{"formula": "α-NaOH", "sg": "Cmcm", "measured": "b = 11.378 Å (294 K, X-ray diffraction, on the paper's own axes)", "xc": "DFT-PBE", "remark": "doubtful", "unit-cell edge length b [Å]": 11.61}
{"formula": "Sr2BiTaO6", "sg": "Amm2", "case": "at 4.5 GPa", "xc": "DFT-PBEsol", "remark": "doubtful", "unit-cell edge length b [Å]": 6.230, "maximum first-shell bond length around bismuth [Å]": 2.301}